At the DFT-r2SCAN level, Fe<sub>3</sub>Pt<sub>2</sub> in P-3m1 shows an electronic density of states near the Fermi level (within about 0.2 eV) of 0.644 states/eV per atom, an electron spin polarization in an energy window around E<sub>F</sub> of -58.71 % and a maximum site-projected spin moment of 3.278 Bohr magnetons. According to vdW-DF2, Ta2Co2GeSi in Pmc21 has an electronic density of states near the Fermi level (within about 0.4 eV) of 0.585 states/eV per atom. At the SevenNet-l3i5 (machine-learned potential) level, Cu<sub>2</sub>ZnZrSe<sub>3</sub>Te in Cm (remark: without LO-TO splitting) shows a highest Γ-point phonon frequency of 235 1/cm. At the DFT-r2SCAN level, LaNiAs in P6<sub>3</sub>/mmc (on the lattice of LaNiSb) shows an electronic density of states near the Fermi level (within about 0.2 eV) of 0.344 states/eV per atom and a maximum site-projected spin moment of 0.000 Bohr magnetons. According to DFT-PBEsol, RuCo<sub>2</sub>NiAl<sub>2</sub> in P3m1 has a VRH shear modulus G of 95.94 GPa, a modulus of elasticity (Hill average) of 249.5 GPa, a c<sub>11</sub> of 382.8 GPa, a c<sub>12</sub> of 145.3 GPa, a c<sub>13</sub> of 99.11 GPa and a c<sub>33</sub> of 423.2 GPa. According to BEEF-vdW, RuGeO<sub>4</sub> in Cmmm has a VRH shear modulus G of 102.7 GPa, a modulus of elasticity (Hill average) of 264.5 GPa, a Poisson's ratio (Voigt–Reuss–Hill average) of 0.287, a polycrystalline longitudinal elastic wave velocity v<sub>l</sub> of 7.400 km s⁻¹, a v<sub>t</sub> (polycrystal) of 4.042 km s⁻¹ and a Debye temperature from elastic constants of 613.6 K. According to MACE-MPA-0 (machine-learned potential), Mg2La3AlO8 in Amm2 has a mean atomic volume of 13.3 Å^3/atom. At the rVV10 level, MnNiGe in P6<sub>3</sub>/mmc (spins 90° spiral) shows a net magnetic moment μ of 0.00 μB per atom. According to DFT-r2SCAN, KAgMnCl<sub>6</sub> in P312 (remark: doubtful) has a c-axis length of 6.503 Å. According to vdW-DF2, Ti<sub>2</sub>ZrSe<sub>4</sub>Te<sub>2</sub> in P-3m1 has a ΔH<sub>f</sub> of -1.05 eV/atom. According to MS1, L10 CoNi (started as P4/mmm) has a ΔH<sub>f</sub> of -0.07 eV/atom. According to CHGNet 0.3.0 (machine-learned potential), A15 V3Au in Pm-3n (+1% uniaxial strain along [001]) has a mean atomic volume of 14.5 Å^3/atom. Measurements on unstrained V3Au (Pm-3m) find a volume of 15.57 Å³/atom (diffraction). According to PET-MAD-S 1.6 (machine-learned potential), Cs<sub>2</sub>AlF<sub>6</sub> in P-3m1 (at 15 GPa) has a compression modulus of 102 GPa. At the SevenNet-l3i5 (machine-learned potential) level, MnGaGe in P4/nmm (+2% biaxial strain in the (001) plane, other dimensions held) shows a strain energy per atom of 7.039 meV per atom and an average of the two in-plane principal stresses (tension taken as positive) of 3.408 GPa. According to DFT-r2SCAN, Mn<sub>12</sub>Ge<sub>5</sub> in R32 has an electronic density of states near the Fermi level (within about 0.4 eV) of 0.793 states/eV per atom, an electron spin polarization in an energy window around E<sub>F</sub> of 3.30 % and a maximum site-projected spin moment of 2.796 Bohr magnetons. According to DFT (LDA), NbRu<sub>5</sub>C<sub>4</sub> in P4/mmm has a mean atomic volume of 10.5 Å^3/atom. At the vdW-DF3-opt1 level, PrMo2Si2C in P4/mmm shows a mean atomic volume of 16.0 Å^3/atom. Measurements on PrMo2Si2C (P4/mmm) find a volume of 16.01 Å³/atom (295 K, diffraction). According to SevenNet-l3i5+D3(BJ) (machine-learned potential), CsZnIrCl<sub>6</sub> in P312 has a ΔH<sub>f</sub> of -1.13 eV/atom. At the DFT-r2SCAN level, an ultrathin sheet of CrPS<sub>4</sub> shows a net magnetic moment μ of 0.50 μB per atom. At the DFT-r2SCAN level, CoRuZrSi<sub>2</sub> in F222 shows a mass density of 7.073 g/cm^3, an average nearest-neighbor distance of 2.395 Å, a lattice parameter a of 5.486 Å, a cell length b of 9.532 Å, a c-axis length of 16.56 Å and a ⟨d⟩ from the Ru site to its 8 NNs of 2.536 Å. At the PET-OMat-S (machine-learned potential) level, Cu<sub>5</sub>RuAl<sub>6</sub> in Cmmm (remark: without LO-TO splitting) shows a highest Γ-point phonon frequency of 366 1/cm. At the revPBE0 level, C13H12Cl2N2OZn in P-1 shows a calculated band gap of 3.78 eV. At the PET-OMat-S (machine-learned potential) level, ordered InMo<sub>0.5</sub>W<sub>0.5</sub>N<sub>3</sub> in R3 shows a compression modulus of 155 GPa. At the DFT-HSE06 level, K3TeO3F3 in R3 (+1.5% biaxial strain in the (0001) plane) shows a mean atomic volume of 17.8 Å^3/atom. At the DFT-HSE06 level, Cu<sub>3</sub>GaTe<sub>4</sub> in I-42m shows a calculated band gap of 0.00 eV. At the PBE0 level, Li<sub>2</sub>CdTe<sub>2</sub> in P2<sub>1</sub>/m (at 1.5 GPa) shows a calculated smallest valence-to-conduction band gap at the same k-point of 2.272 eV. At the DFT-r2SCAN level, Ti<sub>2</sub>Mo<sub>5</sub>Co in Pmmm (+2% uniaxial strain along [100]) shows a mean atomic volume of 15.2 Å^3/atom. At the DFT-r2SCAN level, HfPdNiAl in F-43m shows a mean atomic volume of 15.1 Å^3/atom. According to GW (G0W0@PBE), ordered MoS<sub>0.5</sub>Se<sub>1.5</sub> in P3m1 (+3% biaxial strain in the (0001) plane, other dimensions held) has a calculated band gap of 0.74 eV. According to DFT-PBEsol, Ir<sub>5</sub>CuAl<sub>4</sub> in P4/mmm has an electronic density of states near the Fermi level (within about 0.2 eV) of 0.288 states/eV per atom. According to HISS, FeCo<sub>3</sub>Pt in P2<sub>1</sub>/m (+1.5% biaxial strain in the (001) plane, other dimensions held) (remark: doubtful: the cells may be in different spin or electronic states, so their differences needn't come from the stated change) has a net magnetic moment μ of 1.92 μB per atom. At the rVV10 level, C<sub>4</sub>F<sub>4</sub>S<sub>3</sub> in P-1 shows a compression modulus of 12 GPa.